Hf2TaAu (P4/mmm) / PET-MAD-S 1.6 (machine-learned potential) (remark: doubtful: it relaxed to a cell whose proportions differ from the given one's by over 8%) / formation energy: -0.28 eV/atom
Cr1 I1 Te2 (C2/m, #12) / HSE06+D3(BJ) / mean electron effective mass: 0.41 m_e
InSiS3, sheet / DFT (PBEsol) / ionization energy: 5.99 eV
Al2 N3 Ti5 (R3̄m, #166), point defect Hf_Ti (site 2 of 3), 1 in 20 / MS1 (remark: doubtful: it includes the strain energy of another functional's geometry) / substitution energy: 0.38 eV
Al4 O7 Sn1 (Pmn2₁, #31) / hybrid DFT (HSE06) / lattice constant a: 12.70 Å / lattice constant b: 5.189 Å / lattice constant c: 5.003 Å
Cs1 Hg1 Li1 Te2 (I4̄m2, #119), point defect Sb_Hg, 1 in 5 / hybrid DFT (HSE06) (remark: doubtful: it includes the strain energy of another functional's geometry) / substitution energy: 1.77 eV
Al9 Cu4 Pt2 (R3, #146), neutral point defect V_Al (site 4 of 5), 30-atom cell, from the pure elements / r2SCAN+D3(BJ) / formation energy: 1.38 eV
NaGeF2Br (P21/m) / DFT (PBEsol) / mean electronic relative permittivity: 3.567 / long-wavelength refractive index (mean over directions): 1.889
α-TeO2 (P41212), Ir substituting for Te, 6.25% Ir / hybrid DFT (HSE06) (remark: doubtful) / theoretical widest gap near the Fermi level: 1.467 eV; vs expt.: TeO2 (P41212): optical gap 3.69 eV (from a Tauc plot for an indirect gap, at room temperature, by diffuse reflectance, on a powder)
Mg6Pt2Ag (P-3m1), (10-11) surface, 14.4 Å film / DFT (r2SCAN) / density of states within about 0.2 eV of the Fermi level: 0.400 states/eV per atom
Pd3 Pt4 Si8 Ti1 (Pm, #6), neutral point defect V_Si (site 7 of 8), 32-atom cell / hybrid DFT (HSE06) / density of states within about 0.4 eV of the Fermi level: 0.273 states/eV per atom
Cs1 Rb1 S4 Sb2(100) (C2, #5), 7.9 Å film / HSEsol (remark: doubtful: it includes the strain energy of another functional's geometry) / surface energy: 0.13 J/m2
Ag1 In1 Se2 (P3m1, #156), point defect P_Se (next to 3 Ag and 1 In), 1 in 18 / DFT (PBEsol) / density of states within about 0.4 eV of the Fermi level: 0.195 states/eV per atom
Ca3Mg2AgTl6Al3 (F222) / DFT (r2SCAN) / formation energy: -0.16 eV/atom
Pb3 Se2 Sn3 Te4 (Cm, #8), point defect In_Pb (site 1 of 3), 1 in 9 / DFT (r2SCAN) / lattice constant a: 15.04 Å / lattice constant b: 4.466 Å / lattice constant c: 12.78 Å / mean distance from the doped site to its 6 nearest neighbours: 3.210 Å / change in volume per atom: -1.835 %
In5PAs2Sb2 (Imm2), (100) surface, 8.8 Å film / DFT (r2SCAN) / theoretical band gap: 1.19 eV
As1 In3 P1 Sb1 (P4̄m2, #115), neutral point defect In_As, 24-atom cell, from the pure elements / DFT (r2SCAN) (remark: doubtful) / formation energy: 2.02 eV
Bi3 Ga2 Mg3 (Fmmm, #69) / DFT (PBEsol) (remark: doubtful: the cell and its end members may not have kept one structure) / energy of mixing from GaBi3 and GaMg3 in the Pm-3m structure: -68.86 meV/atom
Hf1 N2 Sc1 (P6₃/mmc, #194), neutral point defect Sc_Hf, 32-atom cell / HISS / density of states within about 0.4 eV of the Fermi level: 0.213 states/eV per atom
Re1 S1 Se3 W1 (Pmn2₁, #31), 2D form, 2 layers / HSE03+SOC (remark: doubtful: the cells may differ in a second way, such as a distortion that only some of them made, so their differences needn't come from the stated change) / density of states within about 0.2 eV of the Fermi level: 0.390 states/eV per atom
Rh1 Sn1 Zr6 (Pm3̄, #200), neutral point defect V_Rh, 32-atom cell, from the pure elements / DFT (PBEsol) / formation energy: 3.79 eV
Ag1 Pt2 S3 (P3̄m1, #164), neutral point defect Pt_Ag, 36-atom cell / PBEsol+SOC (remark: doubtful: the moment doesn't fit the electron count, so bands are partly filled on this k-mesh) / net spin moment of the cell: 0.563 μB / largest spin moment on one atom: 0.129 μB / largest orbital moment on one atom, in size: 0.087 μB
Zn3Cd2S4Se (P1) / SevenNet-0+D3(BJ) (machine-learned potential) / formation energy: -0.75 eV/atom
In8Se7S (R3m) / MACE-MPA-0+D3(BJ) (machine-learned potential) / volume: 29.9 Å³/atom
NbNi3 (P63/mmc), (0001) surface, 4.3 Å film / hybrid DFT (HSE06) (remark: doubtful: it includes the strain energy of another functional's geometry) / surface energy: 2.14 J/m2
Mg2ZnO3 (P42/mmc), Cd substituting for Zn, 1 in 8 / DFT (PBEsol) / substitution energy: 1.02 eV
Co1 K5 O2 Se1 (P4/mmm, #123), point defect Sb_Se, 1 in 4 / DFT (r2SCAN) / net spin moment of the cell: 9 μB / largest spin moment on one atom: 1.907 μB
Mo1 N1 Ta1 (P4/nmm, #129), point defect Cd_Mo, 1 in 8 / r2SCAN+SOC / density of states within about 0.4 eV of the Fermi level: 0.344 states/eV per atom
MnRh2Ga (Fm-3m), (110) surface, 4.2 Å film / PET-OMat-S (machine-learned potential) / surface energy: 1.77 J/m2
Ca3 Ga2 O6(101) (I4/mmm, #139), 11.1 Å film / hybrid DFT (HSE06) / mean distance to the nearest neighbour: 1.994 Å / distance between the film's outermost nuclei: 10.67 Å / shortest distance between two atoms: 1.819 Å
O2 S1 W1 (P4/mmm, #123) / DFT (r2SCAN) / shear modulus (Hill average): 97.69 GPa / Young's modulus (Hill average): 249.2 GPa / Poisson's ratio (Hill average): 0.276 / longitudinal speed of sound in a polycrystal: 7.226 km/s / transverse speed of sound in a polycrystal: 4.022 km/s / elastic Debye temperature: 518.2 K
wurtzite InBi(112̄0), 7.1 Å film / hybrid DFT (HSE06) / theoretical band gap: 0.92 eV